DFT results

cubic perovskite FeO3Sr by GGA-PBE → net magnetic moment 0.71 μB/atom; vs observed: saturation moment per atom = 0.7 μB (in a saturating field, 4 K, pulsed-field magnetization along [111])